When Li8TeO3 [Pm-3m] is calculated with PBEsol, the ω<sub>max</sub>(Γ) of the simulation cell is 715.3 cm^-1.

We ran PBEsol on elemental silver and found that its ω<sub>max</sub>(Γ) of the simulation cell is 174.6 cm^-1, its Hill-averaged Poisson ratio is 0.364, its v<sub>L</sub> (polycrystal) is 3.914 km/s, its S-wave velocity of the polycrystalline material is 1.810 km/s and its elastic-constant Debye temperature T<sub>D</sub> is 237.7 K. When it is measured, the Poisson's ratio is 0.37 (fcc), the longitudinal speed of sound is 3.6 km/s (approximate), the transverse speed of sound is 1600 m/s and the Debye temperature is 225 K (compiled low-temperature limit).

We ran PBEsol on B<sub>4</sub>AsN<sub>3</sub> [P-43m] and found that its ω<sub>max</sub>(Γ) of the simulation cell is 1138 cm^-1 and its ΔE<sub>mix</sub> vs. F-43m BN and F-43m BAs is 671.8 meV per atom.

We ran PET-OMAD-S (machine-learned potential) on PbGeO<sub>4</sub> [I4<sub>1</sub>md] and found that its ω<sub>max</sub>(Γ) of the simulation cell is 729.3 cm^-1.

We ran LDA on rock-salt calcium selenide and found that its ω<sub>max</sub>(Γ) of the simulation cell is 210.3 cm^-1, its Hill-averaged Poisson ratio is 0.230, its v<sub>L</sub> (polycrystal) is 5.150 km/s, its S-wave velocity of the polycrystalline material is 3.050 km/s and its elastic-constant Debye temperature T<sub>D</sub> is 347.3 K.

We ran PET-OMat-S (machine-learned potential) on Nb<sub>6</sub>GaSn [Pm-3] and found that its ω<sub>max</sub>(Γ) of the simulation cell is 192.3 cm^-1.

We ran rigid-ion Morse (force field) on SnSiO<sub>4</sub> [I4<sub>1</sub>md] and found that its ω<sub>max</sub>(Γ) of the simulation cell is 994.3 cm^-1.

We ran PBEsol on SrCaS2 [P4/mmm] and found that its ω<sub>max</sub>(Γ) of the simulation cell is 251.5 cm^-1 and its ΔE<sub>mix</sub> vs. Fm-3m SrS and Fm-3m CaS is 30.02 meV per atom.

When NbV<sub>3</sub> [Fm-3m] is calculated with PET-OMAD-S (machine-learned potential), the ω<sub>max</sub>(Γ) of the simulation cell is 262.9 cm^-1 and the enthalpy of mixing ΔH<sub>mix</sub> with respect to pure Im-3m vanadium and Im-3m niobium is 46.51 meV per atom.